DFT results

According to GW (G0W0@r²SCAN), paraelectric tin hypothiodiphosphate has a calculated band gap of 2.8 eV. At the r2SCAN level, In5Ga2Sn4 (space group P2/m, #10) shows a calculated band gap of 0.0 eV. At the HSE06 level, BaZnCm2O5 (space group I4/mcm, #140) shows a calculated band gap of 4.5 eV. At the HSE06 level, Cs2AgTaS4 (space group Fddd, #70) shows a calculated band gap of 3.5 eV. At the r2SCAN level, Am2AuP2O (space group C2/m, #12) shows a calculated band gap of 0.0 eV. According to r²SCAN+U, CrSnO4 (space group P2_1/c, #14) has a calculated band gap of 0.3 eV. According to HSE06, AgSiTeO6 (space group C2/c, #15) has a calculated band gap of 2.1 eV. According to r²SCAN+U, Ni5Ti(PO4)6 (space group R3, #146) has a calculated band gap of 0.0 eV. At the r2SCAN level, Ba10Ta10O21N9 (space group Pmmm, #47) shows a calculated band gap of 0.0 eV. At the HSE06 level, ordered Sn0.5Ge0.5Se (space group P2_1/m, #11) shows a calculated band gap of 0.2 eV. At the HSE06 level, C4H12Cl4FeN (space group Pma2, #28) shows a calculated band gap of 3.8 eV. At the HSE06 level, RbBaAsSe4 (space group P2_1/m, #11) shows a calculated band gap of 1.8 eV. According to r²SCAN+rVV10, Cs2K2ZnSb2 (space group R-3m, #166) has a calculated band gap of 1.1 eV. At the r2SCAN level, Ca3PdZn8 (space group R-3m, #166) shows a calculated band gap of 0.0 eV. According to HSE06, Ba6As3S (space group P2_1/c, #14) has a calculated band gap of 0.0 eV. At the HSE06 level, Sr4HgF10 (space group I4/m) shows a calculated band gap of 5.7 eV. According to HSE06, Ra2UO3N (space group Immm, #71) has a calculated band gap of 3.1 eV. At the r²SCAN+U level, LaNiO3 (space group I4/mcm, #140) shows a calculated band gap of 0.0 eV. When LaNiO3 (phase not stated) is measured, the band gap is 0 eV (metallic, no gap). At the r2SCAN level, Sc2NiZn (space group P4/mmm, #123) shows a calculated band gap of 0.0 eV. According to HSE06, WO2F (space group C2/c, #15) has a calculated band gap of 0.2 eV. At the HSE06 level, K3Zn2HF6 (space group I4/mmm, #139) shows a calculated band gap of 5.1 eV. According to HSE06, Ba3BiI3 (space group Pm-3m, #221) has a calculated band gap of 1.3 eV. At the r2SCAN level, Sc4RhZn2Al (space group R-3m, #166) shows a calculated band gap of 0.0 eV. At the HSE06 level, Ca2SnI6 (space group P-31m, #162) shows a calculated band gap of 3.5 eV. At the HSE06 level, C20H24Cl4N6Zn2 (space group P-1) shows a calculated band gap of 3.8 eV. According to r2SCAN, BaPd2In (space group Pmmn, #59) has a calculated band gap of 0.0 eV. According to HSE06, C7NClF4 (space group Pca21) has a calculated band gap of 4.5 eV. At the r2SCAN level, CoZn4 (space group I4/m) shows a calculated band gap of 0.0 eV. At the HSE06 level, CsMgP (space group P4/nmm, #129) shows a calculated band gap of 2.0 eV. At the r2SCAN level, TaMn2 Laves phase shows a calculated band gap of 0.0 eV. At the HSE06 level, K2DyTmTe4 (space group P2/m, #10) (remark: 4f levels left out) shows a calculated band gap of 1.9 eV. According to HSE06, CaFeOS (space group P63mc) has a calculated band gap of 2.6 eV. Experimentally, it has a band gap of 1.43 eV (polar hexagonal layered, CaZnOS type, powder, diffuse reflectance UV-visible spectroscopy).